Calculated properties

Ba3O9W2 (R-3c, rhombohedral), Ga substitutional on W (Ga_W), substituted fraction x = 1/4 by RS-DDH (remark: doubtful) → calculated max. energy gap near EF 3.235 eV
ordered Ge0.125Si0.875 (P1, triclinic), Sb substitutional on Si (Sb_Si) (site 6 of 14), substituted fraction x = 1/28 by vdW-DF3-opt1 → calculated max. energy gap near EF 0.443 eV, calculated HOMO-LUMO gap 0.000 eV
Ba3C3N3Rh (P6_3/m, hexagonal), B substitutional on C (B_C), substituted fraction x = 1/12 by DFT (PBEsol) → calculated max. energy gap near EF 0.472 eV, calculated HOMO-LUMO gap 0.000 eV
triclinic bismuth orthotantalate by DSH → calculated max. energy gap near EF 4.909 eV, calculated HOMO-LUMO gap 4.909 eV [expt.: band gap = 2.77 eV (powder, UV-visible diffuse reflectance)]
GaAlN2 (P3m1) by SCAN → calculated max. energy gap near EF 3.121 eV, calculated HOMO-LUMO gap 3.121 eV
As2Mg2Zn (P3m1, trigonal), Cd substitutional on Zn (Cd_Zn), substituted fraction x = 1/6 by r2SCAN meta-GGA → calculated max. energy gap near EF 0.982 eV, calculated HOMO-LUMO gap 0.982 eV
Br2N3S2V (P-1, triclinic) by DD-r2SCANH (remark: doubtful: the cells may be in different spin or electronic states, so their differences needn't come from the stated change) → calculated max. energy gap near EF 2.097 eV, calculated HOMO-LUMO gap 2.097 eV
wurtzite-stannite Cu2GeHgS4 (Pmn2_1, orthorhombic), Si substitutional on Ge (Si_Ge), substituted fraction x = 1/4 by HSE06 hybrid DFT (remark: doubtful: the cell isn't fully relaxed) → calculated max. energy gap near EF 1.355 eV, calculated HOMO-LUMO gap 1.355 eV [expt.: undoped Cu2GeHgS4 (high-temperature orthorhombic, Pmn21): band gap = 1.6 eV]
Al2Fe3Si3 (P-1, triclinic), W substitutional on Al (W_Al) (15-fold site), substituted fraction x = 1/8 by r2SCAN meta-GGA → calculated max. energy gap near EF 0.249 eV, calculated HOMO-LUMO gap 0.249 eV [expt.: undoped Al2Fe3Si3 (P-1): band gap = 0.18 eV (polycrystal, Arrhenius plot of resistivity)]
NaAcPb2S4 (I4/mmm), Ca substituting for Na, 1 in 4 by GAM → calculated max. energy gap near EF 1.454 eV, calculated HOMO-LUMO gap 0.000 eV
BeCd4S5 (I-4), P substituting for S (next to 4 Cd), 1 in 15 by HSE06 hybrid DFT → calculated max. energy gap near EF 1.790 eV, calculated HOMO-LUMO gap 0.293 eV, total magnetization of the cell 0.997 μ_B, highest spin moment of any atom 0.258 μ_B
BCu2InS4 (I-4, tetragonal), As substitutional on S (As_S), substituted fraction x = 1/20 by PBE0 (remark: doubtful) → calculated max. energy gap near EF 1.360 eV
ordered Cd0.4Hg0.6S0.2Te0.8 (Cm, monoclinic), neutral Cd vacancy (V_Cd) (next to 3 S and 1 Te), supercell size: 30 atoms by r2SCAN+D3(BJ)-ATM → calculated max. energy gap near EF 0.357 eV, calculated HOMO-LUMO gap 0.000 eV
BaS3Te (Pnma, orthorhombic), Pb substitutional on Ba (Pb_Ba), substituted fraction x = 1/8 by DD-r2SCANH → calculated max. energy gap near EF 3.140 eV, calculated HOMO-LUMO gap 3.140 eV
ordered MgSiP0.5As1.5 (C2, monoclinic), Se substitutional on P (Se_P), substituted fraction x = 1/4 by HSE06 hybrid DFT → calculated max. energy gap near EF 1.603 eV, calculated HOMO-LUMO gap 0.000 eV
AlBIn2P4 (Amm2, orthorhombic) by HSE06 hybrid DFT → calculated max. energy gap near EF 0.993 eV, calculated HOMO-LUMO gap 0.993 eV